Simulation summary

Mg₄ZnSeTe₄ in Cm by PET-MAD-S 1.6 (machine-learned potential) → bulk modulus B 40 GPa
VRuCu₂ in P4/mmm by PBEsol → bulk modulus B 220 GPa
MnFe5Tl4 in P4/mmm by PET-OMat-S (machine-learned potential) (remark: doubtful: it relaxed to a cell whose proportions differ from the given one's by over 8%) → bulk modulus B 66 GPa
B₄As₃N in P-43m by GFN1-xTB (tight binding) → bulk modulus B 184 GPa
HgB₂C₈N₈ in P-3m1 by rev-vdW-DF2 → bulk modulus B 17 GPa
Cs₂NaLi₂Br₅ in P1, ordered P1 structure by PET-OMat-S (machine-learned potential) → bulk modulus B 12 GPa
ZnIn₄P₄Te in R3m by SevenNet-0 (machine-learned potential) → bulk modulus B 53 GPa
Pd₆Ni₂AuSn₃ in C2/m by MACE-MPA-0 (machine-learned potential) → bulk modulus B 139 GPa
Ti₅Co₃ in P4/mmm by PET-OMat-S (machine-learned potential) → bulk modulus B 144 GPa
antifluorite Mg₂C by PET-OMAD-S (machine-learned potential) → bulk modulus B 96 GPa [experiment: bulk modulus = 87 GPa (cubic)]
AgCuSe2 in P21/c by MACE-MPA-0 (machine-learned potential) → bulk modulus B 35 GPa
Y₃GaSe₂ in Immm by PET-MAD-S 1.6 (machine-learned potential) → bulk modulus B 72 GPa
MgCd₂ZnS₄ in P-42m by AM05 → bulk modulus B 63 GPa
Nb₄CrCuB₄ in P4/m by PET-OMat-S (machine-learned potential) → bulk modulus B 243 GPa
V₈Al in Immm by SevenNet-0 (machine-learned potential) → bulk modulus B 167 GPa
Pb₃HgTe₄ in C2/c, ordering with P1 symmetry, 42% of pairs unlike by GFN1-xTB (tight binding) → bulk modulus B 86 GPa
HfCo₃Si₄ in Pm by PET-OMat-S (machine-learned potential) (remark: doubtful: it relaxed to a cell whose proportions differ from the given one's by over 8%) → bulk modulus B 159 GPa
BeAg2SnS4 in I-42m by PET-MAD-S 1.6 (machine-learned potential) → bulk modulus B 61 GPa
WOs2Ni in P4/mmm, on the lattice of WFe2Ni by PBEsol → bulk modulus B 699 GPa
SrZn₂O₃ in Immm by PBEsol → bulk modulus B 130 GPa
In2MoO6 in I-42m by r²SCAN → bulk modulus B 152 GPa
K in Im-3m by r²SCAN → bulk modulus B 3 GPa [experiment: bulk modulus = 3.2 GPa (experimental value quoted from Kittel's table)]
PtAg₃ in I4/mmm by PET-OMAD-S (machine-learned potential) → bulk modulus B 143 GPa
LaCdPSe in R-3m by PBEsol → bulk modulus B 26 GPa
NbTaInC in P-3m1 by r²SCAN → bulk modulus B 176 GPa
V2NbCo3 in P4/mmm by HSE06 (remark: doubtful: it relaxed to a cell whose proportions differ from the given one's by over 8%) → bulk modulus B 177 GPa
Ba₂RuCdN in P4/mmm by GAM → bulk modulus B 45 GPa
CoNiCuAl₂ in P3m1 by PET-OMat-S (machine-learned potential) → bulk modulus B 136 GPa
Ca₂CrO₃Br in P4/nmm by rVV10 (remark: not the ground state) → bulk modulus B 58 GPa
CaRh₃Ga₂ in P6/mmm by PET-MAD-S 1.6 (machine-learned potential) → bulk modulus B 134 GPa
HfPtGe in Pnma by PET-MAD-S 1.6 (machine-learned potential) → bulk modulus B 166 GPa
CuCo₃Ni₂ in Amm2 by PET-OMat-S (machine-learned potential) → bulk modulus B 190 GPa